Simulation summary

formula; symmetry; case; measured; method; cell volume per atom [Å^3/atom]
4H-zinc sulphide; -; -; volume 19.81 Å³/atom (4-layer polytype, diffraction); DFT-LDA; 18
HfNi5; Cmmm; -; -; HISS; 12
CaLaPdCu; F-43m; -; -; GGA-PBEsol; 22
ordered Sc0.5Al0.5N; R3m; -; -; DFT-LDA; 12
Zn5Cu4; I4/mmm; -; -; GGA-PBEsol; 12
MgScTi2N; P4/mmm; -; -; PET-MAD-S 1.6 (machine-learned potential); 16
Hf2NbV5S12; P1; under biaxial strain of +2.4% in the (001) plane; -; GGA-PBEsol; 19
ordered BCl0.5Br2.5; Pm; -; -; rVV10; 29
ordered AgGaS0.5Se1.5; C2; -; -; GGA-PBEsol; 23
ordered Sc0.5In0.25Al0.25N; Pm; uniaxial [010] strain of +1%; -; r²SCAN; 14
ordered K0.5Na0.5CaClBr2; Amm2; -; -; optB86b-vdW; 29
LaAgMg3In2; P-4m2; -; -; WC; 25
BeMn2O8; P-3m1; -; -; optB86b-vdW+U; 12
ordered Si0.25Ge0.75S2; I-42m; -; -; MACE-MPA-0+D3(BJ) (machine-learned potential); 22
Cs2SrSn2Se2S2; C2/m; -; -; GGA-PBEsol; 32
LiNi2P2; Fmmm; -; LiNi2P2 (I4/mmm): volume 13.04 Å³/atom (diffraction); GGA-PBEsol; 13
rock-salt BaTe; Fm-3m; -; volume 42.62 Å³/atom (diffraction); optPBE-vdW; 44
ordered Sn0.4Ge0.6S0.4Te0.6; Cm; uniaxial [100] strain of +0.5%; -; GGA-PBEsol; 25
RhAl3; P63/mmc; -; -; GGA-PBEsol; 15
Nb3Au; Pm-3n; -; volume 17.73 Å³/atom (diffraction); DFT-LDA; 17
MgBi2F8; C2/m; -; -; GGA-PBEsol; 14
ScZn3AlO6; R3m; -; -; r²SCAN; 11
WGe; P213; -; -; GGA-PBEsol; 15
CuIn2AsSe2; I-4m2; +1.5% biaxial strain in the (001) plane; -; MACE-MPA-0 (machine-learned potential); 27